Within an estimate of Ce³⁺'s light (PBEsol ΔSCF and a learned potential's force constants, scaled to measurement), YOBr (#59) is found to have an est. Ce(III) 5d-to-4f transition energy in emission of 3.31 eV.